Calculated properties

elpasolite Cs2NaScF6 (Fm-3m), (111) surface
functional: HSE06, as a correction to r2SCAN+rVV10
remark: about 1.7 eV more on a face of like energy
IP (HSE06): 7.98 eV
electron affinity χ calculated with HSE06: -1.45 eV

α-aluminium oxide
functional: DD-RSH-CAM
calculated band gap E_g: 10.1 eV
experimental value: band gap 9.1 eV (corundum, 300 K, normal-incidence specular reflectance)

KTbSe4 (P4/nbm)
functional: HSE06 hybrid DFT
remark: 4f levels left out
calculated band gap E_g: 1.2 eV
experimental value: band gap 1.65 eV (UV-vis reflectance)

Rb2Te3 (Pnma)
functional: HSE06 hybrid DFT
calculated band gap E_g: 1.4 eV

BiRhSe (P213)
functional: r2SCAN+rVV10
theoretical density: 10.32 g/cm3
energy above the convex hull of competing phases: -110 meV per atom
cohesion energy: 4.19 eV/atom
experimental value: density 10.47 g/cm³ (pyrite type, 298 K, ordered, X-ray density)

Ca9Si5 (P63/m)
functional: r2SCAN meta-GGA
mean atomic volume: 27 Å³/atom

germanium diarsenide (GeAs2) (Pbam)
functional: HSE06+D3
mean atomic volume: 22 Å³/atom

Ca23CuHf4O32 (Cm)
functional: r2SCAN0
remark: the magnetic order is undecided
maximum magnetic moment on an individual atom: 0.76 μ_B
μ_0M: 0.01 T

CrV3O6 (P1)
functional: r2SCAN+U
remark: the magnetic order is undecided
net magnetic moment μ: 0.0 μ_B/atom

Y4NiGa3 (Pmm2)
functional: r2SCAN meta-GGA
theoretical density: 5.63 g/cm3
energy above the convex hull of competing phases: 47 meV per atom
cohesion energy: 4.33 eV/atom
DOS at E_F: 0.68 per eV per atom

Pb8Zr5Ti3O24 (Pm), Mn on Zr's site
functional: r2SCAN, against HSE06's band edges
donor level below the CBM: 3.32 eV
acceptor level position above E_v: 1.65 eV
depth of the deepest CTL from the closest band edge: 1.65 eV

CuAlTeSe (I212121), (101) surface
functional: HSE06, as a correction to r2SCAN
remark: from the mean of two faces 0.4 eV apart
HSE06 ionization potential of the most stable surface: 5.76 eV
electron affinity χ calculated with HSE06: 3.88 eV